Simulation summary

Task: estimate the PET-OMat-S (machine-learned potential) result for Sc5ZrAu4 (space group P4/mmm, No. 123).
Answer: volume 20.5 Å³/atom

Task: estimate the DFT-PBEsol result for Ga4Te5Se (space group P1, No. 1).
Answer: volume 29.7 Å³/atom

Q: What does MACE-MPA-0 (machine-learned potential) give for CrMn5 (space group Amm2, No. 38)?
A: The volume is 11.3 Å³/atom.

Task: estimate the MACE-MPA-0 (machine-learned potential) result for Hf6CuTe2 (space group P-62m).
Answer: volume 20.8 Å³/atom

Task: estimate the DFT-r2SCAN result for WRu2Si (space group P4/mmm, No. 123).
Answer: volume 13.5 Å³/atom

Task: estimate the SevenNet-l3i5 (machine-learned potential) result for ZrO2 (space group P42/nmc).
Answer: volume 11.7 Å³/atom
In experiments on ZrO2 (P42/nmc), the volume is 11.13 Å³/atom (diffraction).

Task: estimate the DFT-HSE06 result for ScInZnSe3 (space group Cmcm, No. 63).
Answer: volume 25.2 Å³/atom

Q: What does DFT-HSE06 give for MgCd3Sn2O8 (space group Pm, No. 6)?
A: The volume is 12.2 Å³/atom.